First-principles data

DFT (r2SCAN) predicts that tetragonal Cd2HgS3 (I4/mmm, tetragonal) has a V/N of 20.7 Å3/atom. DFT (r2SCAN) gives PdNi3Si2 (P-6m2) a V/N of 11.7 Å3/atom. hybrid DFT (HSE06) predicts that tetragonal AgAl2S4 (P-42m, tetragonal) (+0.5% biaxial strain in the (001) plane) has a V/N of 22.3 Å3/atom. As measured, C10H15N3O8 (P1) has a volume of 8.78 Å³/atom (291 K, diffraction). HSE06+D3 predicts that triclinic C10H15N3O8 (P1, triclinic) has a V/N of 8.5 Å3/atom.